First-principles data

CrRu$_2$Ge (Fm-3m) by r2SCAN -> net magnetic moment μ 0.0 μ_B/atom
Ag4MnSb2S6 (P21/c) by r2SCAN -> net magnetic moment μ 0.0 μ_B/atom
In$_3$Y$_9$N$_2$ (P-3m1) by r2SCAN -> net magnetic moment μ 0.1 μ_B/atom
MnMgSe$_2$ (P-4m2) by r2SCAN+rVV10 -> net magnetic moment μ 0.0 μ_B/atom
Cu$_2$AgF$_6$ (C2/m) by r2SCAN -> net magnetic moment μ 0.3 μ_B/atom
VZn$_2$O$_4$ (P4$_1$22) by r2SCAN+U -> net magnetic moment μ 0.0 μ_B/atom
Cr$_4$ZnCuSe$_8$ (F-43m) by r2SCAN -> net magnetic moment μ 0.8 μ_B/atom
hexagonal InMnO$_3$ (P6$_3$cm) by r2SCAN+U -> net magnetic moment μ 0.3 μ_B/atom
IrPtSrO$_6$ (P312) by r2SCAN -> net magnetic moment μ 0.0 μ_B/atom
cubic double perovskite NbCrSr$_2$O$_6$ by r2SCAN+U -> net magnetic moment μ 0.0 μ_B/atom
Ce4NS3Cl3 (Cmc21) by r2SCAN -> net magnetic moment μ 0.2 μ_B/atom
NiCuF$_5$ (P-1) by r2SCAN+U -> net magnetic moment μ 0.0 μ_B/atom
Li$_2$Cu$_2$O$_9$S$_2$ (P4$_2$) by r2SCAN -> net magnetic moment μ 0.0 μ_B/atom
Sn$_2$CrSr$_3$O$_9$ (C2/m) by r2SCAN+U -> net magnetic moment μ 0.0 μ_B/atom
LaNiIrO6 (P312) by r2SCAN+U -> net magnetic moment μ 0.0 μ_B/atom
CoSb$_2$O$_4$ (P4$_2$/m) by r2SCAN+U -> net magnetic moment μ 0.0 μ_B/atom
Ti$_3$In$_4$Br$_{12}$ (Cm) by r2SCAN+U+rVV10 -> net magnetic moment μ 0.0 μ_B/atom
MoSnF$_6$ (C2/m) by r2SCAN+U -> net magnetic moment μ 0.2 μ_B/atom
FeBa$_2$O$_4$ (P2$_1$/c) by r2SCAN+U -> net magnetic moment μ 0.0 μ_B/atom
UBC (Cmcm) by r2SCAN -> net magnetic moment μ 0.0 μ_B/atom
VSr$_3$O$_6$ (Cmc2$_1$) by r2SCAN -> net magnetic moment μ 0.0 μ_B/atom
PdAg$_6$F$_{12}$ (R-3) by r2SCAN -> net magnetic moment μ 0.1 μ_B/atom
Sr2TiIrO6 (C2/m) by r2SCAN -> net magnetic moment μ 0.1 μ_B/atom
AlCrSbO6 (P42nm) by r2SCAN+U -> net magnetic moment μ 0.0 μ_B/atom
CuMg2O3 (C2/m) by r2SCAN -> net magnetic moment μ 0.0 μ_B/atom
CrAgSe$_2$ (R3m) by r2SCAN -> net magnetic moment μ 0.0 μ_B/atom; vs lab value: saturation moment per atom = 0.7 μB (hexagonal delafossite-type, polar R3m, single crystal, in a saturating field, pulsed-field magnetization)
spinel Cr$_2$CdO$_4$ by r2SCAN+U -> net magnetic moment μ 0.9 μ_B/atom
ThCr2Si2-type LaCo2Si2 (I4/mmm) by r2SCAN -> net magnetic moment μ 0.0 μ_B/atom
MnZnSi$_2$O$_6$ (C2/c) by r2SCAN+U -> net magnetic moment μ 0.0 μ_B/atom
Y3IrO7 (Cmcm) by r2SCAN -> net magnetic moment μ 0.0 μ_B/atom
MoCaO$_3$ (P2$_1$/c) by r2SCAN+U -> net magnetic moment μ 0.0 μ_B/atom
serrabrancaite (MnPO$_4$·H$_2$O) by r2SCAN+U -> net magnetic moment μ 0.0 μ_B/atom